crystal, space group, system, method, remark, result, experiment
rhombohedral CaHfO₃, R3c, -, r²SCAN, -, incompressibility 165 GPa, -
tetragonal Na₃NbSe₄, P4̄2₁c, -, HSE, -, calculated E_g 2.03 eV, -
Hg2OCl2, P-1, (001) surface, r²SCAN+rVV10, -, ionization potential (semilocal DFT) 7.61 eV; χ (semilocal DFT) 5.83 eV, -
Co4Ni5Al, Cmmm, -, r²SCAN, -, net magnetization 0.99 μ_B/atom, -
monoclinic O₅Pb₂W, Cc, -, r²SCAN+rVV10, -, net magnetization 0.00 μ_B/atom, -
trigonal Hf₇Hg₆Ti₂, P3̄c1, -, r²SCAN, -, volume 21.5 Å3/atom, -
trigonal Bi₁₁CmGe₁₂Te₃₆, P321, -, r²SCAN+rVV10, -, formation energy per atom -0.24 eV per atom, -
rhombohedral As₂Au₂Ca₂Tb (011̄8), R3̄m, -, r²SCAN, -, surface energy 0.55 J/m^2, -
triclinic Nb₆O, P1̄, -, r²SCAN, -, incompressibility 194 GPa, -
cubic perovskite O₃SiSr, -, -, r²SCAN, -, "energy of the next band above the CBM at the same k-point, relative to the CBM 2.65 eV; minimum splitting between the top two valence bands near the VBM 0.00 eV; hole effective mass in the lightest direction 1.58 m_e; largest principal effective mass of holes 1.58 m_e; energy separation between the VBM and the opposite-spin valence band edge 0.00 eV; splitting between the top two valence bands at the VBM 0.00 eV", -
tetragonal Au₂Y (1 1 2), I4/mmm, -, r²SCAN, -, surface energy 1.19 J/m^2, -
Al2GeO5, C2/c, -, HSEsol, -, formation energy per atom -2.71 eV per atom, -
orthorhombic N₄Zr₃, -, -, r²SCAN, -, incompressibility 206 GPa, "N4Zr3 (cubic, I-43d): bulk modulus 224 GPa"
tetragonal HgMo₃Ti₃, P4/nmm, -, r²SCAN, -, calculated E_g 0.00 eV, -
cubic CuGaZr, F4̄3m, -, r²SCAN, -, incompressibility 123 GPa, -
CuIn2Al2F15, P21/c, -, r²SCAN+rVV10, -, mass per unit volume 4.40 g/cc; formation energy with respect to competing phases 15 meV/atom; cohesive energy (E_coh) 4.53 eV per atom, -
cubic As₁₂PrRu₄, Im3̄, -, r²SCAN, 4f moments left out, net magnetization 0.00 μ_B/atom, -
triclinic Cl₈GeH₈S₈Zn₇ (0 1 1), P1, -, r²SCAN, may be polar, surface energy 0.30 J/m^2, -
triclinic F₂₂Nb₄Xe, P1, -, r²SCAN+rVV10, -, elastic shear modulus 7 GPa; elastic modulus 17 GPa, -
tetragonal PSiTa (0 0 1), P4/nmm, -, r²SCAN, "on (001), next to P and Ta", "kinetic barrier to dissociative adsorption of H₂ gas with the r2SCAN meta-GGA 0.78 eV; r2SCAN transition-state energy for H₂ dissociation 0.78 eV; E_ads(dissociated H₂, adjacent fragments, r2SCAN) -0.07 eV", -
trigonal Ir₈Li₉Pt₂Te₂₀, P3̄m1, -, r²SCAN+rVV10, -, elastic shear modulus 35 GPa; elastic modulus 88 GPa, -
Si2C2H, P-3m1, -, r²SCAN+rVV10, -, net magnetization 0.00 μ_B/atom, -
Y4HfN5, I4, dilute O solute, r²SCAN, -, N-site substitutional solution enthalpy of O -6.24 eV; N-site substitutional solution enthalpy of O at solute saturation 0.35 eV; volume change per O atom substituting for N -1.3 Å3, -
orthorhombic CuS₃Ta, Pnma, -, DD-r²SCANH with spin-orbit coupling, -, calculated E_g 1.11 eV, band gap 1.24 eV (photoluminescence)
orthorhombic CuGaHfS₃, Cmcm, -, r²SCAN, -, high-frequency dielectric constant ε_∞ (r2SCAN) 10.55, -
cubic CMgN₃Ti₃ (1 0 0), Pm3̄m, -, r²SCAN, -, surface energy 1.47 J/m^2, -
orthorhombic K₂N₄TaV, Pbca, -, r²SCAN, -, elastic shear modulus 37 GPa; elastic modulus 93 GPa, -
tetragonal Mn₂O₁₂PbTi₃, P4̄2₁m, -, r²SCAN+U, -, largest atom-resolved magnetic moment 2.61 Bohr magnetons; saturation magnetic polarisation J_s 0.00 T; min(E_non-FM) − E_FM -0.9 meV per magnetic atom, -
monoclinic HfNbO₄ (2 1 1̄), P2₁/c, -, RPBE, -, H adsorption energy (RPBE) -0.09 eV, -
tetragonal LaMgN₄PSr, I4̄, -, HSE, -, volume 14.1 Å3/atom, -
monoclinic O₅Sc₂Ti, P2₁/c, -, HSE, -, formation energy per atom -3.57 eV per atom, -
Cu7S4, P1, (011) surface, r²SCAN, -, surface energy 0.32 J/m^2, -